First-principles data

compound  space group  case  method  result  lab value
bcc Li  -  -  optB88-vdW  density of states within about 0.2 eV of the Fermi level 0.463 states/eV per atom; mean Fermi velocity 8.693 10⁵ m/s; shear modulus (Hill average) 5.18 GPa; Young's modulus (Hill average) 13.82 GPa; elastic constant C11 15.59 GPa; elastic constant C12 12.96 GPa  shear modulus = 4.2 GPa (β (bcc, A2)), Young's modulus = 11.5 GPa (bcc), C11 = 13.4 GPa (single crystal, 298 K), C12 = 11 GPa (A2, single crystal, 298 K, adiabatic)
rock-salt NaF  -  at a pressure of 3 GPa  DFT-r2SCAN  melting point 1594 K  NaF (Fm-3m) at ambient pressure: melting point = 1268 K
RuZr2NbN4  #65  -  DFT-PBE  volume 11.4 Å³/atom  -
Sr2RuNbO6  #123  biaxial ε∥ = -1.6%, (110) plane  DFT-PBE  magnetic moment 0.12 μB/atom  -
CoPd  #166  -0.5% uniaxial strain parallel to [0001]  DFT-PBEsol  mean transverse strain 0.121 %  -
Nb2CN  #25  biaxial ε∥ = -1%, (100) plane  DFT-PBE  volume 11.1 Å³/atom  -
La3InC  #221  -  DFT-PBE  formation energy -0.36 eV/atom  -
MoSnS3Se  P3m1  -  PBE+D3(BJ)  formation energy -0.49 eV/atom  -
Pb2Ge2S3Se3  #12  -  rev-vdW-DF2  volume 24.5 Å³/atom  -
NbCoAl  #38  -0.5% uniaxial strain parallel to [010]  DFT-PBEsol  density of states within about 0.4 eV of the Fermi level 0.946 states/eV per atom; energy relative to the unstrained cell 0.371 meV/atom; uniaxial stress, positive in tension -1.555 GPa  -
RePt9  #187  at a pressure of 3 GPa  DFT (LDA)  change in volume -0.963 %  -
BiOF  #166  biaxial ε∥ = -2.4%, (0001) plane  HSE06@PBE  computed band gap 4.09 eV  unstrained BiOF (P4/nmm): band gap = 3.64 eV
CoFeNi2  #99  -1% uniaxial strain parallel to [001]  DFT-PBE  density of states within about 0.2 eV of the Fermi level 1.004 states/eV per atom; mean Fermi velocity 2.841 10⁵ m/s; spin polarisation near the Fermi level -66.70 %; largest spin moment on one atom 2.605 μB; energy relative to the unstrained cell 0.685 meV/atom; uniaxial stress, positive in tension -1.715 GPa  -
CrTi6C4Zr  #187  -  DFT-PBE  magnetic moment 0.20 μB/atom  -
Zn2SSe  P3m1  +2.25% biaxial strain in the (0001) plane  DFT-r2SCAN  lattice constant a 3.990 Å; lattice constant c 6.331 Å; density 4.599 g/cm³; mean distance to the nearest neighbour 2.385 Å; shortest distance from Zn to its first shell of neighbours 2.341 Å; longest distance from Zn to its first shell of neighbours 2.464 Å  -
SmRuSi  #129  -  DFT-PBE  magnetic moment 2.02 μB/atom  saturation moment per atom = 0.05 μB (magnetization)